{"compound": "CrMnO3", "space_group": "R3", "method": "PET-OMat-S (machine-learned potential)", "bulk modulus [GPa]": 175}
{"compound": "hafnium titanium sulfide (HfTiS4)", "space_group": "P-3m1, No. 164", "system": "+2.4% strain applied along the [0001] axis", "method": "PBE+D3(BJ)", "calculated smallest direct gap [eV]": 0.498}
{"compound": "Al2O2Se", "space_group": "I4/mmm, No. 139", "method": "MACE-MPA-0 (machine-learned potential)", "remark": "doubtful: the cell is unstable against strain in DFT", "elastic constant C11 [GPa]": 210.8, "elastic constant C12 [GPa]": 106.0, "elastic constant C13 [GPa]": 25.73, "elastic constant C33 [GPa]": 187.4, "elastic constant C44 [GPa]": -24.74}
{"compound": "CaMn2Sb2", "space_group": "P-3m1", "method": "PBEsol", "volume [Å³/atom]": 24.0}
{"compound": "MoWS3Se", "space_group": "Cm, No. 8", "system": "+3% biaxial strain parallel to (100)", "method": "PBE+D3(BJ)", "volume [Å³/atom]": 18.6}
{"compound": "hafnium niobium nitride (HfNbN2)", "space_group": "P-6m2, No. 187", "method": "PBE", "density of states within about 0.2 eV of the Fermi level [states/eV per atom]": 0.349, "mean Fermi velocity [10⁵ m/s]": 4.543}
{"compound": "PtAgRu4", "space_group": "P4/mmm", "method": "r²SCAN", "magnetic moment [μB/atom]": 0.85}
{"compound": "WMoN2", "space_group": "P-3m1", "system": "+2% biaxial strain in the (11-20) plane", "method": "r²SCAN", "strain normal to the (11-20) plane [%]": -1.447}
{"compound": "Ge5SSeTe3", "space_group": "Cm, No. 8", "method": "LDA", "hole mass (harmonic mean over directions) [m_e]": 0.250}
{"compound": "InGe2SbS5", "system": "sheet", "method": "LDA", "remark": "doubtful", "ionization potential [eV]": 5.69}
{"compound": "Zn4S3O", "space_group": "Cm, No. 8", "system": "+2.4% biaxial strain parallel to (010)", "method": "PBE", "electron effective mass [m_e]": 0.16}
{"compound": "strontium titanium lead oxide (Sr2TiPbO6)", "space_group": "Amm2, No. 38", "system": "external pressure of 12 GPa", "method": "PBE", "volume [Å³/atom]": 13.1}
{"compound": "C40 TiSi2", "space_group": "P6222", "observed": "TiSi2 (Fddd): volume = 14.14 Å³/atom (diffraction)", "method": "PET-OMAD-S (machine-learned potential)", "volume [Å³/atom]": 13.8}
{"compound": "BaCaTa2O6", "space_group": "P4/mmm", "system": "at 3 GPa", "method": "PBE", "density of states within about 0.2 eV of the Fermi level [states/eV per atom]": 0.247}
{"compound": "cubic SrSnO3", "space_group": "Pm-3m", "observed": "SrSnO3 (orthorhombic, Pnma): density = 6.56 g/cm³ (powder, X-ray density)", "method": "PBE", "density [g/cm³]": 6.074, "mean distance to the nearest neighbour [Å]": 2.226, "lattice constant a [Å]": 4.112, "mean distance from the Sr site to its 5 nearest neighbours [Å]": 2.907}
{"compound": "niobium tungsten titanium oxide (Nb2WTiO8)", "space_group": "Pmmm, No. 47", "method": "PET-OMat-S (machine-learned potential)", "volume [Å³/atom]": 12.0}
{"compound": "manganese copper cobalt germanide (Mn2CuCoGe2)", "space_group": "P-6m2, No. 187", "method": "MACE-MPA-0 (machine-learned potential)", "shear modulus (Hill average) [GPa]": 54.11, "Young's modulus (Hill average) [GPa]": 140.9, "elastic constant C11 [GPa]": 237.4, "elastic constant C12 [GPa]": 116.5, "elastic constant C13 [GPa]": 55.33, "elastic constant C33 [GPa]": 171.8}
{"compound": "nickel platinum fluoride (NiPtF6)", "space_group": "R-3, No. 148", "system": "+1.5% biaxial strain parallel to (0001)", "observed": "unstrained NiPtF6 (LiSbF6 type, R-3): saturation moment per atom = 0.136 μB (4.2 K, magnetization vs 1/H)", "method": "PBE+U", "magnetic moment [μB/atom]": 0.25}
{"compound": "BiSrO2I", "space_group": "Cmcm, No. 63", "system": "uniaxially strained by -1.5% along [100], zero transverse strain", "method": "r²SCAN", "hole mass (harmonic mean over directions) [m_e]": 1.524}
{"compound": "ZnHg3Se2TeS", "space_group": "Pm, No. 6", "system": "+2% biaxial strain parallel to (001)", "method": "AM05", "volume [Å³/atom]": 29.0}
{"compound": "GaB2Sb3", "space_group": "P3m1", "method": "revPBE+D3(BJ)", "remark": "doubtful: it includes the strain energy of another functional's geometry", "formation energy [eV/atom]": 0.37}
{"compound": "tungsten telluride", "system": "isolated sheet, uniaxially strained by +1.5% along a shortest lattice vector", "method": "PBEsol", "ionization potential [eV]": 4.78}
{"compound": "bismuth vanadium telluride (BiVTe4)", "space_group": "P2/m, No. 10", "method": "PET-OMat-S (machine-learned potential)", "remark": "doubtful: it relaxed to a cell whose proportions differ from the given one's by over 8%", "volume [Å³/atom]": 31.1}
{"compound": "Al4PAs3", "space_group": "Cm, No. 8", "method": "PBEsol", "shortest distance from As to its first shell of neighbours [Å]": 2.438, "longest distance from As to its first shell of neighbours [Å]": 2.467}
{"compound": "GaTlSeTe", "space_group": "Pm, No. 6", "method": "PBEsol", "formation energy [eV/atom]": -0.42}
{"compound": "GaBa2PO6", "space_group": "Pmm2, No. 25", "method": "PBE", "electron effective mass [m_e]": 0.31}
{"compound": "indium sodium oxide (InNaO)", "space_group": "P4/mmm, No. 123", "method": "PW91", "density of states within about 0.4 eV of the Fermi level [states/eV per atom]": 0.237}
{"compound": "magnesium zinc oxide (MgZn2O3)", "space_group": "P3m1, No. 156", "system": "(10-10) plane strained biaxially by +3%, remaining dimensions unchanged", "method": "LDA", "energy relative to the unstrained cell [meV/atom]": 19.76, "mean in-plane stress, positive in tension [GPa]": 8.662}
{"compound": "YSc2InN4", "space_group": "Cmme", "method": "PW91", "remark": "doubtful: it includes the strain energy of another functional's geometry", "formation energy [eV/atom]": -1.55}
{"compound": "cadmium mercury zinc telluride (CdHgZnTe3)", "space_group": "P3m1, No. 156", "method": "r²SCAN", "bulk modulus [GPa]": 43}
{"compound": "Pb3C2Ge", "space_group": "Cmc21", "system": "at 4 GPa", "method": "PBEsol", "calculated band gap [eV]": 0.00}
{"compound": "magnesium zinc oxide (Mg3ZnO4)", "space_group": "R-3m, No. 166", "method": "PBE", "remark": "doubtful: it includes the strain energy of another functional's geometry", "energy relative to the Cmmm structure [meV/atom]": 2.05}